| crystal | symmetry | theory | volume [A^3/atom] | experiment |
|---|---|---|---|---|
| Cd3TeS2 | #9 | r2SCAN+rVV10 | 27.9 | - |
| GeSb2O5 | #36 | HSE | 14.8 | - |
| CdSb2O4 | #135 | r²SCAN | 17.8 | - |
| SrInAs | #62 | r²SCAN | 29.4 | - |
| CuInOS | #12 | r²SCAN | 18.1 | - |
| InGaO2 | #166 | r²SCAN | 12.6 | - |
| Ag3ScCl6 | R-3 | r2SCAN+rVV10 | 23.1 | - |
| Hf4Ru12C3 | P4/mmm | r²SCAN | 13.8 | - |
| YPd2P2 | #139 | r²SCAN | 16.5 | - |
| TiTa2Nb2 | #139 | GGA-PBEsol | 17.3 | - |
| TiNi3Al2 | P-3m1 | GGA-PBEsol | 12.2 | - |
| calcite-type indium borate | #167 | HSE | 10.5 | volume = 10.36 Å³/atom (296 K, diffraction) |
| Mo3Zn3N | #227 | GGA-PBEsol | 12.5 | - |
| IrZn | Pm-3m | r²SCAN | 13.5 | - |
| ZrV2C | #65 | r2SCAN+rVV10 | 13.8 | - |
| Ba3Ag4Bi4 | #71 | r²SCAN | 30.4 | - |
| MgTlAs | #166 | optB86b-vdW | 26.8 | - |
| TaNbO4 | #14 | HSE | 11.6 | - |
| HfGa | #57 | r²SCAN | 18.3 | volume = 18.35 Å³/atom (diffraction) |
| Ca2DyRuO6 | #12 | r2SCAN+rVV10 | 12.8 | - |
| Zr3Sn2 | P4/mbm | r²SCAN | 22.8 | - |
| MoRu7 | #187 | r²SCAN | 13.7 | - |
| pyrite-type CdS2 | #205 | HSE | 21.4 | - |
| As8Te3 | #166 | r2SCAN+D4 | 24.6 | - |